First-principles data

We ran SevenNet-l3i5 (machine-learned potential) on the platinum cobalt silicide PtCo2Si6 [No. 71] and found that its lowest zone-centre optic mode frequency (negative when imaginary) is 87.52 cm⁻¹.

When the barium cobalt niobium oxide Ba2CoNbO6 [No. 123] is calculated with MACE-MPA-0 (machine-learned potential), the lowest zone-centre optic mode frequency (negative when imaginary) is -128.7 cm⁻¹.

We ran SevenNet-0 (machine-learned potential) on ordered Ta0.5Nb0.5P [No. 44] and found that its lowest zone-centre optic mode frequency (negative when imaginary) is 109.8 cm⁻¹.

When MgGeN2 [No. 166] is calculated with MACE-MPA-0+D3(BJ) (machine-learned potential), the lowest zone-centre optic mode frequency (negative when imaginary) is 195.0 cm⁻¹.

When W2O3Te3 [No. 35] is calculated with PET-MAD-S 1.6 (machine-learned potential) (remark: doubtful: it relaxed to a cell whose proportions differ from the given one's by over 8%), the lowest zone-centre optic mode frequency (negative when imaginary) is 26.40 cm⁻¹.

We ran SevenNet-0 (machine-learned potential) on ordered Ta0.25Nb0.75Co3 [No. 25] and found that its lowest zone-centre optic mode frequency (negative when imaginary) is 54.75 cm⁻¹.

We ran Stillinger-Weber (force field) on the cadmium mercury zinc telluride CdHg3Zn2Te6 [No. 156] and found that its lowest zone-centre optic mode frequency (negative when imaginary) is 19.19 cm⁻¹.

When ordered InTe0.5Se0.5 [No. 160] is calculated with DFT (LDA), the lowest zone-centre optic mode frequency (negative when imaginary) is 36.16 cm⁻¹.

When ordered KCl0.5Br0.5 [No. 166] (+3% uniaxial strain along [11-20], other dimensions held) is calculated with vdW-DF-cx, the lowest zone-centre optic mode frequency (negative when imaginary) is 80.63 cm⁻¹.

When ScAlB2N4 [P3m1] (on the lattice of GaAlB2N4) is calculated with DFT (PBEsol), the lowest zone-centre optic mode frequency (negative when imaginary) is -82.33 cm⁻¹, the average high-frequency dielectric constant is 6.506 and the static refractive index n(0) averaged over directions is 2.551.

When HfZrGe2O8 [No. 82] is calculated with SevenNet-l3i5 (machine-learned potential), the lowest zone-centre optic mode frequency (negative when imaginary) is 139.8 cm⁻¹.

We ran DFT (PBEsol) on ordered SnSe0.5Te0.5 [No. 166] and found that its lowest zone-centre optic mode frequency (negative when imaginary) is 33.14 cm⁻¹.

When TaZrSi2 [R-3m] is calculated with MACE-MPA-0 (machine-learned potential), the lowest zone-centre optic mode frequency (negative when imaginary) is 133.9 cm⁻¹.

When Na2InSn intermetallic [No. 194] is calculated with PBE+D3(BJ) (remark: doubtful), the lowest zone-centre optic mode frequency (negative when imaginary) is -49.06 cm⁻¹.

In experiments on Ga0.5Al0.5N (alloy, P63mc), the electronic permittivity is 4.4 (film, in the basal plane, infrared ellipsometry). When ordered Ga0.5Al0.5N [No. 26] (-1% uniaxial strain along [010]) is calculated with DFT (r2SCAN), the lowest zone-centre optic mode frequency (negative when imaginary) is 148.8 cm⁻¹, the average high-frequency dielectric constant is 4.746 and the static refractive index n(0) averaged over directions is 2.179.

We ran DFT (PBEsol) on B2NAs [No. 115] (-0.5% biaxial strain in the (110) plane) and found that its lowest zone-centre optic mode frequency (negative when imaginary) is 303.1 cm⁻¹.

When Mg3SbBi [P3m1] (+1.6% biaxial strain in the (0001) plane) is calculated with DFT (PBEsol), the lowest zone-centre optic mode frequency (negative when imaginary) is 60.87 cm⁻¹.

We ran optB88-vdW on AgCu2Al intermetallic [No. 166] and found that its lowest zone-centre optic mode frequency (negative when imaginary) is 42.61 cm⁻¹.

We ran PET-OMAD-S (machine-learned potential) on InAl2AsP2 [Cm] and found that its lowest zone-centre optic mode frequency (negative when imaginary) is 72.56 cm⁻¹.

When ordered Rb0.5K0.5Cl [No. 123] is calculated with PBE+D3(BJ), the lowest zone-centre optic mode frequency (negative when imaginary) is 47.21 cm⁻¹, the average high-frequency dielectric constant is 2.335, the static refractive index n(0) averaged over directions is 1.528 and the birefringence Δn (n_e − n_o) is -0.003.

When HfGa8 intermetallic [No. 139] is calculated with PET-OMAD-S (machine-learned potential), the lowest zone-centre optic mode frequency (negative when imaginary) is -25.77 cm⁻¹.

When the hafnium tungsten vanadium carbide HfWVC3 [No. 156] is calculated with PET-OMat-S (machine-learned potential), the lowest zone-centre optic mode frequency (negative when imaginary) is 94.13 cm⁻¹.

When the calcium titanium tin oxide Ca3Ti2SnO9 [No. 8] is calculated with MACE-MPA-0 (machine-learned potential), the lowest zone-centre optic mode frequency (negative when imaginary) is -28.90 cm⁻¹.

We ran SevenNet-l3i5+D3(BJ) (machine-learned potential) on the yttrium gallium aluminum oxide Y2GaAlO6 [No. 8] and found that its lowest zone-centre optic mode frequency (negative when imaginary) is -74.15 cm⁻¹.

When greenockite (CdS) (+1.6% biaxial strain in the (0001) plane, other dimensions held) is calculated with DFT (PBE), the lowest zone-centre optic mode frequency (negative when imaginary) is 43.11 cm⁻¹.

We ran r2SCAN+rVV10 on half-Heusler YNiBi (+3% biaxial strain in the (001) plane, other dimensions held) and found that its lowest zone-centre optic mode frequency (negative when imaginary) is 130.4 cm⁻¹.

When half-Heusler LiCdP is calculated with DFT (PBEsol), the lowest zone-centre optic mode frequency (negative when imaginary) is 211.8 cm⁻¹ and the birefringence Δn (n_e − n_o) is 0.000.

We ran PBEsol+D3 on KRbAu2 [Fm-3m] (-2.4% biaxial strain in the (001) plane, other dimensions held) and found that its lowest zone-centre optic mode frequency (negative when imaginary) is 57.31 cm⁻¹.

We ran DFT (PBE) on MoSi2-type OsAl2 (+0.8% biaxial strain in the (001) plane) and found that its lowest zone-centre optic mode frequency (negative when imaginary) is 234.3 cm⁻¹.

We ran PET-OMat-S (machine-learned potential) on NbSi2C3 [No. 119] and found that its lowest zone-centre optic mode frequency (negative when imaginary) is 167.9 cm⁻¹.

We ran PET-MAD-S 1.6 (machine-learned potential) on Ga3AlP3Sb [No. 25] and found that its lowest zone-centre optic mode frequency (negative when imaginary) is 65.63 cm⁻¹.

When ordered Mg0.5Zn0.5O [No. 115] is calculated with DFT (PBE), the lowest zone-centre optic mode frequency (negative when imaginary) is 180.5 cm⁻¹.